DFT results

Task: estimate the r2SCAN+rVV10 result for CsGe₂Cl₅ in I4/mcm.
Answer: average volume per atom 28.7 Å3/atom

Q: What does DFT (r2SCAN) give for Ba4Bi3SbO12 in C2/m?
A: The average volume per atom is 16.1 Å3/atom.

Task: estimate the DFT (r2SCAN) result for RuPdZnAl in F4̄3m.
Answer: average volume per atom 13.5 Å3/atom

Q: What does r2SCAN+rVV10 give for C₁₆H₁₀FNOS in P1̄?
A: The average volume per atom is 10.8 Å3/atom.

Task: estimate the DFT (r2SCAN) result for Ta3ReRu in P4/mmm.
Answer: average volume per atom 16.4 Å3/atom

Q: What does DFT (r2SCAN) give for YCu2Sn2 in C2/m?
A: The average volume per atom is 20.3 Å3/atom.

Q: What does DFT (r2SCAN) give for Ce₄N₂S₃ in C2/m?
A: The average volume per atom is 23.8 Å3/atom.

Q: What does DFT (r2SCAN) give for YFe₂Al in Pmma?
A: The average volume per atom is 17.4 Å3/atom.

Task: estimate the r2SCAN+rVV10 result for C₁₀H₁₆O₄ in P1̄.
Answer: average volume per atom 7.4 Å3/atom

Task: estimate the r2SCAN+rVV10 result for C6H16Cl2GeP2 in C2/c.
Answer: average volume per atom 10.4 Å3/atom
When C6H16Cl2GeP2 (C2/c) is measured, the volume is 10.77 Å³/atom (120 K, diffraction).

Q: What does r2SCAN+rVV10 give for Cs2LiEuI6 in Fm-3m?
A: The average volume per atom is 42.7 Å3/atom.

Q: What does DFT (r2SCAN) give for ScCrAs₂ in R3̄m?
A: The average volume per atom is 18.5 Å3/atom.